Computed values

When SiO2 (α-quartz, P3121) is measured, the band gap is 8.9 eV. HSE06@PBE gives silica (SiO2) (space group C2) a calculated band gap of 7.47 eV.
DFT-LDA predicts that HfZrNbS6 (space group P3m1) (+1.2% biaxial strain in the (0001) plane) has a density of states within about 0.2 eV of the Fermi level of 0.310 states/eV per atom.
PET-MAD-S 1.6 (machine-learned potential) predicts that Cu2PbGeS4 (space group I-4) (+2.4% biaxial strain in the (001) plane) has a lowest optical phonon at the zone centre (negative if imaginary) of 39.71 cm⁻¹.
DFT (PBEsol) predicts that PtNiSi4 (space group R-3m) (on the lattice of CoNiSi4) has a mean distance to the nearest neighbour of 2.248 Å and a mean distance from the Pt site to its 8 nearest neighbours of 2.366 Å.
DFT (PBE) gives Ge5SiN8 (space group F-43m) (+3% biaxial strain in the (111) plane) a lattice constant a of 8.368 Å, a density of 5.711 g/cm³, a mean distance to the nearest neighbour of 1.929 Å, a shortest distance from N to its first shell of neighbours of 1.823 Å, a longest distance from N to its first shell of neighbours of 2.068 Å and a strain normal to the (111) plane of -0.802 %.
SevenNet-l3i5 (machine-learned potential) predicts that PtPdSi (space group P-62m) (-1% biaxial strain in the (0001) plane) has a volume of 14.7 Å³ per atom.
PBE+D3(BJ) predicts that copper gallium sulfide (CuGaS2) (space group P4/mmm) has an elastic constant C13 of 70.52 GPa, an elastic constant C33 of 184.1 GPa, an elastic constant C44 of 49.52 GPa, a Poisson's ratio (Hill average) of 0.290, a longitudinal speed of sound in a polycrystal of 5.684 km/s and a transverse speed of sound in a polycrystal of 3.091 km/s.
In the lab, Mo (Im-3m) shows a bulk modulus of 261 GPa (293 K). DFT (PBEsol) gives molybdenum (Mo) a bulk modulus of 279 GPa.
DFT-LDA gives tantalum pentoxide (Ta2O5) (space group Pmmn) an energy relative to the C2/m structure of -20.77 meV/atom.
r2SCAN meta-GGA predicts that MoZr2TiSi8 (space group Amm2) (+1.2% shear strain between [100] and [001]) has a density of states within about 0.4 eV of the Fermi level of 0.415 states/eV per atom, an energy relative to the unstrained cell of 0.673 meV/atom and a shear stress of 1.172 GPa.
GLLB-SC predicts that HZO (HfZrO4) (space group P-4m2) (+2.25% shear strain between [110] and [001]) has a calculated smallest direct gap of 7.479 eV.
DFT (PBE) gives Hf3Zr3Ti2O16 (space group C2) (-1% biaxial strain in the (010) plane) a lattice constant a of 11.39 Å, a lattice constant b of 5.108 Å, a lattice constant c of 10.01 Å, a density of 7.252 g/cm³, a mean distance to the nearest neighbour of 1.981 Å and a shortest distance from Ti to its first shell of neighbours of 1.836 Å.
DFT (PBEsol) predicts that Pb2ZrHfO6 (space group R3m) has a mean electron mass of 0.35 electron masses.
PBE+D3(BJ) gives WMoP2Cl2 (space group P-6m2) (at 6 GPa) a density of states within about 0.2 eV of the Fermi level of 0.645 states/eV per atom.
r2SCAN meta-GGA gives GeBi2Se2Te2 (space group Imm2) a density of 6.731 g/cm³, a mean distance to the nearest neighbour of 2.756 Å, a lattice constant a of 5.999 Å, a lattice constant b of 6.049 Å, a lattice constant c of 12.29 Å and a mean distance from the Bi site to its first shell of neighbours of 2.988 Å.
DFT (PBE) predicts that Pt2Al3 (space group P-3m1) (at 12 GPa) has a density of states within about 0.2 eV of the Fermi level of 0.164 states/eV per atom.
Experiment gives ZnTe (F-43m) a static permittivity of 10 (298 K, unclamped). DFT-LDA gives zinc telluride (ZnTe) (remark: doubtful) a static permittivity of 11.3.
LDA (VWN) gives Ru2Co (space group Fmmm) a density of states within about 0.2 eV of the Fermi level of 1.751 states/eV per atom, a mean Fermi velocity of 3.078 10⁵ m/s, a spin polarisation near the Fermi level of -19.00 % and a largest spin moment on one atom of 1.504 μB.
Experiment gives CaF2 (Fm-3m) a smallest direct gap of 12.1 eV (far-UV reflectance). GW (G0W0 from PBE) gives calcium fluoride (CaF2) (space group Fm-3m) a calculated smallest direct gap of 11.25 eV.
MACE-MPA-0 (machine-learned potential) predicts that PdPt3Ge2Si2 (space group Pm) (-2.4% biaxial strain in the (001) plane) has a volume of 15.5 Å³ per atom.
DFT (PBEsol) predicts that HfNbTi2O8 (space group P422) (-2.4% biaxial strain in the (100) plane) (remark: doubtful: the cells may differ in a second way, such as a distortion that only some of them made, so their differences needn't come from the stated change) has a density of states within about 0.4 eV of the Fermi level of 0.290 states/eV per atom, a spin polarisation near the Fermi level of 66.21 %, an energy relative to the unstrained cell of 16.22 meV/atom and a mean in-plane stress, positive in tension of -11.88 GPa.
DFT (PBE) gives Ga2AlPAs2 (space group P3m1) (+1.2% uniaxial strain along [0001]) (remark: doubtful) a static permittivity of 13.9.
DFT (PBE) predicts that Ti2MnSn (space group Fm-3m) (remark: doubtful) has a volume of 16.1 Å³ per atom.
DFT (PBE) predicts that Lu3ScCo2 (space group Fd-3m) has a largest spin moment on one atom of 0.000 μB.
DFT (PBE) gives Mg3Cd5Te8 (space group Pm) a mean electron mass of 0.10 electron masses.
PW91 gives SrSc2PbO6 (space group P4/mmm) a density of states within about 0.2 eV of the Fermi level of 0.979 states/eV per atom.
MACE-MPA-0 (machine-learned potential) gives Sb4O4SeTe (space group C2/m) (remark: doubtful: it includes the strain energy of another functional's geometry) an energy of formation of -0.91 eV per atom.
When unstrained MgCl2 (R-3m) is measured, the band gap is 9.2 eV. GW (G0W0 from PBE) predicts that β-magnesium chloride (+0.5% biaxial strain in the (0001) plane) has a calculated smallest direct gap of 8.055 eV.
r2SCAN meta-GGA gives SrLaFeTiO6 (space group F-43m) an energy of formation of -3.12 eV per atom.
r2SCAN meta-GGA predicts that FeCoPdNi (space group Pmmm) (+3% biaxial strain in the (100) plane) has a density of states within about 0.2 eV of the Fermi level of 0.470 states/eV per atom, a mean Fermi velocity of 4.959 10⁵ m/s, a spin polarisation near the Fermi level of -43.92 % and a largest spin moment on one atom of 3.129 μB.
DFT (PBE) predicts that tetragonal SiS2 (space group I-42d) (-4.5% uniaxial strain along [100]) has a calculated smallest direct gap of 3.027 eV.
DFT (PBE) gives Cs2Au2I3Cl3 (space group Fmm2) (-1.2% uniaxial strain along [001]) a mean electron mass of 0.34 electron masses.